DFT results

Q: What does PBEsol give for SnTe3 in P4/nmm?
A: The volume is 31 Å³/atom.

Q: What does r2SCAN give for AgTi$_{2}$ in I4/mmm (uniaxial [100] strain of +1.5%)?
A: The volume is 17 Å³/atom.

Q: What does rev-vdW-DF2 give for HfSe$_{6}$SnTa in Cm (at p = 4.5 GPa)?
A: The volume is 22 Å³/atom.

Task: estimate the r2SCAN+SOC result for Au4Li4Ge in I4/mmm.
Answer: volume 16 Å³/atom

Q: What does r2SCAN+D4 give for C$_{6}$H$_{4}$N$_{2}$O in P2$_{1}$/c (at p = 0.5 GPa)?
A: The volume is 10 Å³/atom.
As measured, C6H4N2O (P21/c) at ambient pressure has a volume of 10.66 Å³/atom (295 K, diffraction).

Task: estimate the PET-MAD-S 1.6 (machine-learned potential) result for AgCu$_{5}$ in P$\bar{6}$2m.
Answer: volume 13 Å³/atom

Task: estimate the PBEsol result for Ni3P-type GeTa$_{3}$ (biaxially strained by -1.5% in the (001) plane).
Answer: volume 17 Å³/atom

Q: What does MACE-MPA-0 (machine-learned potential) give for FeCo4Ga3 in R-3m (-1% biaxial strain in the (0001) plane)?
A: The volume is 12 Å³/atom.

Task: estimate the r2SCAN result for Hf$_{3}$Ru$_{4}$Zn in R$\bar{3}$m (biaxially strained by +1% in the (0001) plane).
Answer: volume 16 Å³/atom

Task: estimate the PET-OMat-S (machine-learned potential) result for Al$_{2}$Mg$_{3}$P$_{4}$ in C2/c.
Answer: volume 20 Å³/atom

Q: What does PET-OMat-S (machine-learned potential) give for InIr$_{2}$Sc in Fm$\bar{3}$m?
A: The volume is 17 Å³/atom.

Task: estimate the r2SCAN result for Co$_{2}$O$_{4}$PdSi in Fmm2 (biaxially strained by -3% in the (001) plane).
Answer: volume 12 Å³/atom

Task: estimate the MACE-MPA-0 (machine-learned potential) result for Co$_{3}$MoRuTi in R3m.
Answer: volume 13 Å³/atom

Task: estimate the MACE-MPA-0 (machine-learned potential) result for O$_{6}$ThTiZr in Cm (uniaxial [100] strain of +1.6%).
Answer: volume 14 Å³/atom

Task: estimate the PBEsol result for RuAl2 in Fddd (+1% biaxial strain in the (001) plane).
Answer: volume 14 Å³/atom

Q: What does HSE06 give for CsMg4SbAs2 in P4/mmm (+1% biaxial strain in the (100) plane)?
A: The volume is 29 Å³/atom.

Q: What does LDA give for Cd$_{6}$S$_{2}$Se$_{3}$Te in Cm (biaxially strained by +1.6% in the (001) plane)?
A: The volume is 28 Å³/atom.

Task: estimate the PET-OMat-S (machine-learned potential) result for Cd$_{5}$Mg$_{2}$S$_{5}$Se$_{2}$ in Cm.
Answer: volume 26 Å³/atom

Q: What does WC give for SeSn$_{3}$Te$_{2}$ in I4/mmm?
A: The volume is 30 Å³/atom.

Task: estimate the AM05 result for Ag$_{2}$F$_{5}$OP in Imm2.
Answer: volume 16 Å³/atom

Task: estimate the rev-vdW-DF2 result for Ga2TeS in R3m.
Answer: volume 26 Å³/atom

Task: estimate the HISS result for RhCu4Al5 in C2/m (+3% biaxial strain in the (010) plane).
Answer: volume 15 Å³/atom

Task: estimate the PBEsol result for BeGe$_{2}$MgP$_{4}$ in I$\bar{4}$.
Answer: volume 20 Å³/atom

Q: What does r2SCAN+rVV10 give for Mo2TiS6 in P-31m?
A: The volume is 18 Å³/atom.

Task: estimate the r2SCAN+D3(BJ) result for ClF$_{3}$H$_{2}$Li$_{6}$ in Cm.
Answer: volume 10 Å³/atom

Task: estimate the rVV10 result for Ge$_{2}$S$_{4}$SnTe$_{2}$ in Cm.
Answer: volume 25 Å³/atom

Task: estimate the PET-OMat-S (machine-learned potential) result for As$_{3}$B$_{6}$InN$_{4}$ in Imm2.
Answer: volume 10 Å³/atom

Q: What does PBEsol give for F$_{6}$HgRb$_{2}$ in Fm$\bar{3}$m?
A: The volume is 18 Å³/atom.

Task: estimate the rVV10 result for BiBr$_{6}$Cr in C2.
Answer: volume 31 Å³/atom

Q: What does r2SCAN-L give for CdCu$_{4}$Zr in F$\bar{4}$3m?
A: The volume is 15 Å³/atom.

Task: estimate the PET-OMat-S (machine-learned potential) result for CoMn$_{3}$Pd$_{2}$ in P4/mmm.
Answer: volume 14 Å³/atom

Task: estimate the rev-vdW-DF2 result for PtS$_{2}$SnTe$_{2}$ in P2/m (biaxially strained by -1.2% in the (001) plane).
Answer: volume 25 Å³/atom